NaAlSe2 [I4/mcm] by B3LYP → theoretical energy gap 3.39 eV
Ti$_2$PbCaO$_6$ [Pmc2$_1$, orthorhombic] by HSE06 → ω$_{max}$(Γ) in HSE06 without LO-TO splitting 844 cm⁻¹, IR intensity of the strongest mode (HSE06) 3528 km/mol per formula unit, total IR intensity per unit volume (HSE06) 144.38 km/mol per Å³, strongest IR line intensity normalized to the sum of all IR intensities, calculated with HSE06 21 %, HSE06 frequency of the most intense IR mode 144 cm⁻¹
Ac2PtSe [R-3m] by r2SCAN+rVV10 → magnetic moment 0.00 μB per atom
VO [Pmmn, orthorhombic] by r2SCANh → maximum local magnetic moment 2.14 Bohr magnetons, J$_s$ 0.00 T, magnetic energy difference ΔE = E$_{other}$ − E$_{FM}$ (lowest-energy other order) -370 meV per magnetic atom
ordered Hg$_{0.5}$Zn$_{0.5}$Te [P-4m2, tetragonal] by r2SCAN+rVV10 → V/N 31.2 Å^3/atom
Ir$_7$Y$_4$Ge$_6$ [Im-3m, cubic] by r2SCAN → formation energy from the elements -0.94 eV/atom
claudetite II (As$_2$O$_3$) [P2$_1$/c, monoclinic] by r2SCAN → r2SCAN electronic dielectric constant 3.67
KZn2BO3Cl2 [R32, No. 155] by r2SCAN → rigidity modulus 15 GPa, E 38 GPa
FeCo$_2$O$_4$ [Imma, orthorhombic] by Boltzmann equation in r2SCAN → wave-like tunneling fraction of the lattice thermal conductivity at 300 K from the Boltzmann transport equation with r2SCAN 1.38 %, mean ratio of phonon line width to phonon frequency at 300 K (DFT-BTE, r2SCAN) 1.29 %
CaFe2O4-type Y$_2$SrO$_4$ by r2SCAN → maximum directional lattice thermal conductivity at 300 K from the Boltzmann transport equation with r2SCAN 7.18 W/m·K
RuCuO$_4$ [Pnc2, orthorhombic], (111) slab by r2SCAN → surface formation energy 0.82 J/m²
K2NiF4-type CoLaSrO$_4$ [I4mm, tetragonal] by r2SCAN+U → formation energy from the elements -2.72 eV/atom
GaScMnS$_4$ [Imma, orthorhombic], temperature: 300 by r2SCAN → four-phonon contribution to the total scattering rate of heat-carrying phonons at 300 K (BTE, r2SCAN) 7.0 %, MFP below which phonons contribute 50% of κ$_{lat}$ at 300 K (r²SCAN, BTE) 112.3 nm
Fe$_2$Bi$_5$O$_{12}$ [C2/m, monoclinic] by r2SCAN+U → formation energy from the elements -1.33 eV/atom
stannite InZn$_2$CuS$_4$ [I-42m, tetragonal] by a fit to the RPA's screening (on r2SCAN's bands) → screening parameter 1.26 Å⁻¹
Mo$_2$RuSe$_4$ [P-1, triclinic] by r2SCAN+rVV10 → r2SCAN-BTE κ$_l$ ∥ a at 300 K 10.75 W/m·K, b-axis lattice thermal conductivity at 300 K from the Boltzmann transport equation with r2SCAN 10.60 W/m·K, κ$_{ph}$ ∥ c (300 K, BTE, r2SCAN) 9.20 W/m·K, MFP below which phonons contribute 50% of κ$_{lat}$ at 300 K (r²SCAN, BTE) 156.3 nm, isotopically pure average lattice thermal conductivity at 300 K (r2SCAN, BTE) 10.40 W/m·K, four-phonon contribution to the total scattering rate of heat-carrying phonons at 300 K (BTE, r2SCAN) 1.7 %
AgPO$_4$ [C2/c, monoclinic] by r2SCAN+rVV10 → maximum acousto-optical figure of merit n⁶p²/(ρv³) for longitudinal sound waves 32.08 10⁻¹⁵ s³/kg, max. Brillouin FOM (n⁷p²/ρv) 812 10⁻⁹ m² s/kg, pressure coefficient of the mean refractive index 11.33 10⁻³ per GPa, highest photoelastic stress coefficient 160.52 per TPa
GaAg$_2$BS$_4$ [I-4, tetragonal] by Boltzmann equation in r2SCAN+rVV10 → wave-like tunneling fraction of the lattice thermal conductivity at 300 K from the Boltzmann transport equation with r2SCAN 15.88 %, ratio of maximum to minimum directional lattice thermal conductivity at 300 K from the Boltzmann transport equation with the r2SCAN functional 1.41, lowest directional κ$_L$ at 300 K (r2SCAN, phonon BTE) 0.72 W/m·K, mean ratio of phonon line width to phonon frequency at 300 K (DFT-BTE, r2SCAN) 3.68 %, average lattice thermal conductivity at 300 K from the Boltzmann transport equation with r2SCAN 0.92 W/m·K
Ba$_2$N [R-3m, rhombohedral] by PBEsol → electron-phonon resistivity at 300 K 113.1 μΩ cm; vs expt.: resistivity 160 μΩ cm (293 K, ideal resistivity)
Fe$_3$CaO$_5$ [Cmcm, orthorhombic], temperature: 300 by Boltzmann equation in r2SCAN+U (remark: without scattering by spins) → mean phonon thermal conductivity κ$_{ph}$ at 300 K calculated using r2SCAN with a Hubbard U correction 5.82 W/m·K, smallest principal value of the lattice thermal conductivity tensor at 300 K from the Boltzmann transport equation with r²SCAN+U 4.61 W/m·K, ratio of maximum to minimum directional lattice thermal conductivity at 300 K from the Boltzmann transport equation with r2SCAN+U 1.62
Lu2UO6 [P2/c], temperature: 300 by Boltzmann equation in r2SCAN → average lattice thermal conductivity at 300 K from the Boltzmann transport equation with r2SCAN 4.10 W/m·K, lowest directional κ$_L$ at 300 K (r2SCAN, phonon BTE) 3.58 W/m·K, ratio of maximum to minimum directional lattice thermal conductivity at 300 K from the Boltzmann transport equation with the r2SCAN functional 1.36, mean ratio of phonon line width to phonon frequency at 300 K (DFT-BTE, r2SCAN) 3.83 %
MnCs$_2$F$_5$ [P4/mmm, tetragonal] by HSE06 → Δn at 193 nm (HSE06 bands) 0.044, 193 nm refractive index calculated with the HSE06 hybrid functional 1.72
CuBiTe$_2$ [Pnma, orthorhombic] by strained cells' levels (r2SCAN, without spin-orbit coupling) → conduction-band deformation potential 1.5 eV
Co$_3$Fe$_2$ [I4/mmm, tetragonal], (001) slab by r2SCAN → work function Φ 4.00 eV
ScNi4In [F-43m], (110) surface, no spin by r2SCAN → work function Φ 4.15 eV
Hf$_3$O$_3$N$_2$ [Cmcm, orthorhombic] by r2SCAN+rVV10 → rigidity modulus 83 GPa, E 218 GPa
SbSeS$_5$ [P1, triclinic] by MPB, on r2SCAN+rVV10 with the gap of HSE06 → smallest centre-to-centre separation of a waveguide pair at λ = 1550 nm 1528 nm
V$_3$CaO$_8$ [C2/m, monoclinic], start: r²SCAN by DFT (r2SCAN) → band gap of the r2SCAN starting point for G0W0 0.42 eV
TlAg$_4$Ac [F-43m, cubic] by r2SCAN → theoretical energy gap 0.00 eV
V$_2$Ni$_2$PbO$_8$ [I4$_1$cd, tetragonal] by r2SCAN+U (remark: without LO-TO splitting) → ω$_{max}$(Γ) 907 cm⁻¹
Na3Ga3Te2O12 [Ia-3d] by r2SCANh → V/N 11.7 Å^3/atom
orthorhombic MgSiN2 [Pna21], temperature: 300, grain: 1000 by HSE06 → HSE06 lattice thermal conductivity κ$_{lat}$ in the c direction at 300 K from the phonon Boltzmann equation 60.77 W/m·K; vs expt.: thermal conductivity 21.9 W/(m K) (ceramic)